First-principles data

With DFT-r2SCAN, we obtain for a (001)-oriented surface of Pb3Pt2Sn3O16 [P2] a surface energy of 1.54 J/m².

With revTPSS, we obtain for Ni2Se [P4/nmm] a net moment of 0.00 μB per atom.

Calculations on 2H-MoTe2 with r2SCAN+rVV10 yield a volume of 26.3 Å³ per atom. When MoTe2 (P63/mmc) is measured, the volume is 24.96 Å³/atom (diffraction).

With DFT-r2SCAN, we obtain for Lu3SiC [Cmcm] (remark: the magnetic order is undecided) a largest atomic moment of 0.11 μB, a magnetisation of 0.13 T and a size of the spin polarisation at Fermi level of 23 %.